Calculated properties

NaMgAs(001) in P4/nmm, tetragonal, 14.2 Å film / HSE06@PBE / calculated E_g^dir: 1.697 eV
CdO (cadmium(II) oxide) in F-43m, cubic, (110) surface plane, 5.4 Å film / GGA-PBEsol / calculated E_g^dir: 0.759 eV [measured: bulk CdO (rock salt, Fm-3m): smallest direct gap = 2.3 eV]
C in Fd-3m, (111) surface, 16.5 Å film, hydrogen-capped / r²SCAN / calculated E_g^dir: 3.012 eV [measured: bulk C (diamond, Fd-3m): smallest direct gap = 7.02 eV (single crystal, 295 K, reflectance)]
matlockite (PbFCl), (100) surface plane, 8.1 Å film / GLLB-SC / calculated E_g^dir: 6.649 eV [measured: bulk PbFCl (P4/nmm): band gap = 5.2 eV (single crystal, reflection spectroscopy)]
In4Te2SeS in Cm, monoclinic / HSE06@PBE (remark: doubtful: a single step from semilocal orbitals may not be sound here) / calculated E_g^dir: 0.584 eV
tetragonal SiS2 in I-42d, (110) surface, 5.7 Å film / PBE0@PBE / calculated E_g^dir: 3.950 eV
ordered GaSe0.5S0.5 in C2/m, monoclinic / r²SCAN+D3(BJ) / calculated E_g^dir: 1.677 eV
Nb3VC2(11-20) in P3m1, trigonal, 6.2 Å film / HSE (remark: doubtful: the step to a band edge, which was taken from another method's bands, may not hold here) / calculated E_g^dir: 0.351 eV
HfSiO4 (hafnium orthosilicate) in F-43m, cubic, (110) surface plane, 11.6 Å film / HSE06@PBE / calculated E_g^dir: 2.640 eV
Ti2N2ClBr in Pmm2, sheet, 2 layers / LDA / calculated E_g^dir: 0.151 eV
ordered InSe0.75S0.25 in C2/m, monoclinic, freestanding sheet, 1 layer / PBEsol+D3 / calculated E_g^dir: 1.921 eV
4H-CdI2 in P63mc, sheet, 3 layers / HSE06@PBE / calculated E_g^dir: 3.328 eV [measured: CdI2 (P63mc): smallest direct gap = 3.8 eV (at an unstated temperature, by optical reflectivity, on a single crystal)]
hexagonal lanthanum(III) chloride(0001) in P6_3/m, hexagonal, 4.4 Å film / GGA-PBE / calculated E_g^dir: 4.559 eV [measured: bulk LaCl3 (P63/m): optical gap = 6.53 eV (10 K, luminescence excitation spectrum)]
ordered Rb0.5K0.5H(11-20) in R-3m, rhombohedral, 6.2 Å film / HSE06+D3(BJ) / calculated E_g^dir: 3.063 eV
MgZn2O3 in Imm2, orthorhombic / HSE06@PBE / calculated E_g^dir: 3.150 eV [measured: MgZn2O3 (alloy, P63mc): band gap = 3.99 eV (film, optical transmission)]
Cd3ZnS2Se2(11-20) in R3m, rhombohedral, 8.2 Å film / PBE+D3 / calculated E_g^dir: 1.901 eV
antifluorite potassium monoxide(110) in Fm-3m, cubic, 4.5 Å film / r²SCAN / calculated E_g^dir: 1.239 eV
Mg2SnS3 in P-3m1, (10-10) surface, 13.1 Å film / HSE06@PBE / calculated E_g^dir: 1.658 eV
Bi2Se3 (bismuth triselenide) in Pnma, orthorhombic, (100) surface plane, 11.7 Å film / HSE06@PBE / calculated E_g^dir: 1.550 eV [measured: bulk Bi2Se3 (tetradymite, R-3m): band gap = 0.27 eV (298 K)]
wurtzite zinc(II) sulfide(10-10) in P6_3mc, hexagonal, 6.7 Å film / GLLB-SC / calculated E_g^dir: 4.074 eV [measured: bulk ZnS (2H, P63mc): band gap = 3.91 eV (2 K, gap at Gamma)]
CdPbSTe in R3m / GLLB-SC / calculated E_g^dir: 1.405 eV
Na4ZrCO6(100) in C2, monoclinic, 14.0 Å film / PBE0@PBE / calculated E_g^dir: 5.314 eV
ordered In0.8Al0.2P(11-20) in R3m, rhombohedral, 4.1 Å film / GGA-PBEsol / calculated E_g^dir: 2.012 eV [measured: In0.8Al0.2P (P63mc): band gap = 1.8 eV (nanostructure, 300 K, broad cathodoluminescence peak assigned to the shell)]
Bi3SbSe2Te4 in Cm, (010) surface, 8.6 Å film / GGA-PBE / calculated E_g^dir: 0.529 eV